Simulation summary

- Y3GaC in Pnma: r2SCAN meta-GGA E$_{f}$ -0.61 eV per atom
- trigonal Zr$_{2}$AsN$_{2}$ in P$\bar{3}$m1, no. 164: r2SCAN meta-GGA volume 15.6 Å³/atom
- Li13Nb16O32 in P-3m1: r2SCAN meta-GGA surface energy weighted by Wulff facet area fractions 0.57 J/m2, dominant facet family's share of the equilibrium crystal shape (ECS) area 77 %, flatness of the Wulff construction 6.2, equilibrium crystal shape (ECS) elongation 1, sphericity Ψ of the equilibrium particle shape 0.55, formation energy at a particle size of 5 nm -2.511 eV per atom
- monoclinic GdCu$_{2}$O$_{4}$ in C2/c, no. 15: r2SCAN+U largest site-resolved magnetic moment 6.89 μ_B, spontaneous magnetization 0.00 T, E(lowest non-FM order) − E(FM) -1 meV per magnetic atom
- cubic YCu$_{3}$Ti$_{4}$O$_{12}$ in Im$\bar{3}$, no. 204: r2SCAN+U (remark: the magnetic order is undecided) magnetic moment 0.10 μB per atom
- hexagonal RbV$_{3}$W$_{6}$Si$_{18}$N$_{36}$ in P$\bar{6}$m2, no. 187: r2SCAN meta-GGA density 4.79 g/cc, energy above the convex hull of competing phases 19 meV atom⁻¹, crystal binding energy relative to isolated atoms 6.12 eV per atom, total DOS at the Fermi energy 0.11 per eV per atom
- Nb24As17S10 in Cm, (001) surface: RPBE (remark: on (001), next to As and S) RPBE activation energy for H$_{2}$ dissociation from the gas phase 1.59 eV, RPBE transition-state energy for H$_{2}$ dissociation 1.59 eV, final-state energy E$_{FS}$ for H$_{2}$ dissociation (adjacent fragments, RPBE) 0.88 eV
- rhombohedral Sn$_{5}$O(AsO$_{4}$)$_{6}$ in R$\bar{3}$, no. 148: r2SCAN meta-GGA shear modulus G 29 GPa, Young's modulus E 70 GPa
- tetragonal WO$_{3}$ in I$\bar{4}$2d, no. 122, (310)-oriented surface: r2SCAN meta-GGA γ$_{surf}$ 0.61 J/m2
- tetragonal Ni$_{3}$SiH in P4/mbm, no. 127: r2SCAN meta-GGA bulk modulus B$_{0}$ 215 GPa
- MgZnO2 in I41/amd: HSE06 hybrid DFT calculated E$_{g}$ (direct) 4.97 eV [measured: MgZnO2 (alloy, P63mc): band gap 4.5 eV (film)]
- LaCu2Si in P63/mmc: r2SCAN meta-GGA bulk modulus B$_{0}$ 94 GPa
- wurtzite BeO in P6$_{3}$mc, no. 186: r2SCAN meta-GGA density 3.03 g/cc, energy above the convex hull of competing phases -2964 meV atom⁻¹, crystal binding energy relative to isolated atoms 6.30 eV per atom [measured: density 3.01 g/cm³ (theoretical density), cohesive energy 6.07 eV per atom]
- tetragonal Ti$_{7}$Ta$_{2}$Pd$_{11}$ in P4mm, no. 99, spin-paired calculation: r2SCAN meta-GGA E$_{f}$ -0.53 eV per atom
- hexagonal CsNb$_{3}$Sb$_{5}$ in P6/mmm, no. 191: r2SCAN+rVV10 surface energy weighted by Wulff facet area fractions 0.49 J/m2, dominant facet family's share of the equilibrium crystal shape (ECS) area 53 %, flatness of the Wulff construction 2.96, equilibrium crystal shape (ECS) elongation 1, sphericity Ψ of the equilibrium particle shape 0.77, formation energy at a particle size of 5 nm -0.231 eV per atom
- rhombohedral In$_{8}$Ga$_{24}$BiP$_{31}$ in R3m, no. 160: r2SCANh magnetic moment 0.00 μB per atom